DFT results

When ordered HgS0.6Se0.4 (I-4m2, tetragonal) (on the lattice of Cd5S3Se2) is calculated with PBEsol, the elastic stiffness c44 is 20.85 GPa, the ν_H is 0.401, the longitudinal sound velocity v_l (polycrystalline) is 3.205 km/s, the transverse wave speed c_T in a polycrystalline solid is 1.301 km/s and the elastic Debye temperature θ_D is 148.0 K.
When HfTi3Se5O3 (Pmm2, orthorhombic) is calculated with r2SCAN, the near-Fermi-level density of states (DOS, window half-width ≈ 0.4 eV) is 0.215 states/eV per atom.
We ran PBEsol on a 2D sheet of PtSSe and found that its average in-plane Young's modulus Y_2D is 72.59 N/m.
We ran PBEsol on L21 TmAu2In and found that its compression modulus is 92 GPa.
When Zr3Si2O10 (C2/m) is calculated with PBEsol, the formation energy is -3.05 eV per atom.
We ran MACE-MPA-0 (machine-learned potential) on ZrSnTe (P4/nmm, tetragonal) (remark: without LO-TO splitting) and found that its maximum zone-center phonon frequency (no LO-TO splitting) is 181 cm^-1.
When ZrNbN2 (P4/mmm) (-1.2% biaxial strain in the (110) plane) is calculated with PBE, the frequency of the lowest Γ-point optical mode (negative values denote imaginary frequencies) is 144.8 cm^-1.
We ran PBE on Bi2TiAlO6 (P4/mmm, tetragonal) and found that its formation energy is -2.00 eV per atom.
When Sn3Ge2Si (P3m1, trigonal) is calculated with MACE-MPA-0 (machine-learned potential), the formation energy is 0.10 eV per atom.
We ran PBE on ordered Sn1.5Ge1.5N4 (R3, rhombohedral) (+1.6% biaxial strain in the (0001) plane) and found that its V/N is 13.8 Å^3/atom.
In experiments on YAlO3 (Pnma), the bulk modulus is 192 GPa. When cubic perovskite YAlO3 (Pm-3m, cubic) is calculated with r2SCAN, the compression modulus is 225 GPa.
When Mg2CdZn2O5 (R3m, rhombohedral) (-1% uniaxial strain along [11-20]) is calculated with PBE, the ⟨ε_⊥⟩ is 0.333 %.
As measured, unstrained In2Ge2O7 (C2/m) has a band gap of 4.43 eV. We ran HSE06@PBE on thortveitite-type In2Ge2O7 (C2/m, monoclinic) (+0.8% uniaxial strain along [100]) and found that its calculated E_g (direct) is 3.475 eV.
When Li2ZnSnS4 (I-4, tetragonal) is calculated with PBE, the effective mass of electrons is 0.37 m₀.
Experiment gives CsBr (Pm-3m) a bulk modulus of 15.7 GPa (B2 (CsCl-type)). When CsCl-type CsBr is calculated with PBEsol, the compression modulus is 16 GPa.
Experimentally, InN (P63mc) has a volume of 15.39 Å³/atom (diffraction). When InN (P63/mmc, hexagonal) is calculated with PET-OMAD-S (machine-learned potential), the V/N is 13.0 Å^3/atom.